Computed values

- hexagonal dilithium peroxide, -4.5% biaxial strain in the (10-10) plane: ωB97X volume per atom 7.7 Å³ per atom; vs experiment: unstrained LiO (P63/mmc): volume = 8.47 Å³/atom (diffraction)